| Crystal | Symmetry | Case | Method | Mean atomic volume [Å³ per atom] | measured |
|---|---|---|---|---|---|
| NaPb3Te4 | Cmmm | - | r2SCAN+rVV10 | 32.8 | - |
| tetragonal lanthanum palladium antimonide LaPdSb2 | P4/nmm, #129 | - | r2SCAN+rVV10 | 25.6 | - |
| orthorhombic gallium tantalum oxide GaTaO4 | Pnc2, #30 | - | DFT (r2SCAN) | 10.6 | - |
| monoclinic magnesium nickel oxide Mg2NiO3 | C2/m, #12 | - | r2SCAN+U | 9.2 | - |
| monoclinic LiInSi2O6 | C2/c, #15 | - | hybrid DFT (HSE06) | 11.3 | volume 11.19 Å³/atom (diffraction) |
| monoclinic KLaSiS4 | P21, #4 | - | DFT (r2SCAN) | 26.3 | - |
| tetragonal strontium gold indium oxide Sr20Au7InO32 | I-42m, #121 | - | r2SCANh | 15.0 | - |
| orthorhombic LaAsTe | Pnma, #62 | - | DFT (r2SCAN) | 28.9 | volume 28.05 Å³/atom (153 K, diffraction) |
| rock-salt LaS | Fm-3m, #225 | - | r2SCAN+rVV10 | 25.2 | volume 25.08 Å³/atom (diffraction) |
| LaMn2Si2 | I4/mmm | - | DFT (r2SCAN) | 18.5 | volume 18.03 Å³/atom (diffraction) |
| orthorhombic strontium lanthanum gallium oxide SrLaGaO4 | P212121, #19 | - | hybrid DFT (HSE06) | 14.8 | - |
| monoclinic Sc7Al24SbN32 | Cm, #8 | non-spin-polarized | r2SCANh | 11.4 | - |